Computed values

Calculations on MnFe2Ni3 in Amm2 with PBEsol yield a volume of 10.9 Å^3/atom.

With LDA, we obtain for zinc-blende CuI a volume of 26.2 Å^3/atom. Measurements on CuI (F-43m) find a volume of 27.74 Å³/atom (diffraction).

With r²SCAN, we obtain for Hf3PdNiCuAl3 in P-6, No. 174 a volume of 16.3 Å^3/atom.

Calculations on Co2SnGe (cobalt tin germanide) in P2_1/c, No. 14 with PBEsol yield a volume of 14.3 Å^3/atom.